Formula, Space group, Theory, Band gap by r2SCANh [eV], Excess of the least direct gap over the band gap by r2SCANh [eV], measured
rhombohedral AgCrSe2, R3m, r2SCANh, 1.32, 0.61, "band gap = 0.5 eV (ordered layered phase, single crystal, optical conductivity from reflectivity)"
monoclinic LiCaFeN2, P2_1/c, r2SCANh, 2.11, 0.00, -
TlFeS2, I-4m2, r2SCANh, 1.57, 0.42, -
barium monoferrite (BaFe2S4), -, r2SCANh, 2.17, 0.24, -
chalcopyrite AgFeSe2, -, r2SCANh, 1.52, 0.18, band gap = 0.23 eV (chalcopyrite)
infinite-layer SrFeO2, P4/mmm, r2SCANh, 1.42, 0.43, -
trigonal LiCrTe2, P-3m1, r2SCANh, 0.91, 0.38, -
orthorhombic CrSCl, Pmmn, r2SCANh, 1.84, 0.00, -